Computed values

compound & symmetry & system & method & valence band maximum below the vacuum level [eV] & expt. \\
\hline
SrGe2 & Pnma & (001) surface, ending in Sr over 2 Ge, from the bulk band edges & HSE06 & 3.19 & - \\
Cu$_2$NiMn$_3$O$_8$ & R-3m & (01-12) slab, terminated by Cu over Mn$_2$O$_4$, from the bulk band edges & HSE06 & 4.98 & - \\
Ba$_3$SrCa$_2$Te$_6$ & C2/m & (512) slab, terminated by BaCaTe$_2$ (out of Ba$_3$SrCa$_2$Te$_6$) over Ba$_3$SrCa$_2$Te$_6$, from the bulk band edges & HSE06 & 4.75 & - \\
cubic La2O3 & Ia-3 & (110) surface, ending in La4O6 over LaO2, from the bulk band edges & r2SCAN & 4.38 & - \\
BaTiV$_2$O$_8$ & P-3m1 & (0001) slab, terminated by half a layer of Ba over O, from the bulk band edges & HSE06 & 6.34 & - \\
SrCaSeS & R3m & (10-14) slab, terminated by SrCaSeS over SrCaSeS, from the bulk band edges & r2SCAN+rVV10 & 4.79 & - \\
yttrium oxycyanamide (Y$_2$O$_2$(CN$_2$)) & P-3m1 & (10-10) slab, terminated by half a layer of CN$_2$ over YO, from the bulk band edges & HSE06 & 6.53 & - \\
Ba6Fe8S15 & I4/m & (101) surface, ending in half a plane of S over Fe, from the bulk band edges & r2SCAN & 4.87 & - \\
CsSbS2 & P21/c & (100) surface, ending in Cs over S, from the bulk band edges & r2SCAN+rVV10 & 4.25 & - \\
SrSbAsO$_6$ & P312 & (10-11) slab, terminated by O over O and As, from the bulk band edges & HSE06 & 8.92 & - \\
sillimanite (Al$_2$SiO$_5$) & Pnma & (100) slab, terminated by 2 O over AlSi, from the bulk band edges & HSE06 & 10.08 & - \\
CaSnO3 & R-3 & (10-14) surface, ending in O over 2 O, from the bulk band edges & HSE06 & 7.84 & CaSnO3 (Pnma): ionisation energy = 8.207 eV (film, 17 nm, in situ UPS) \\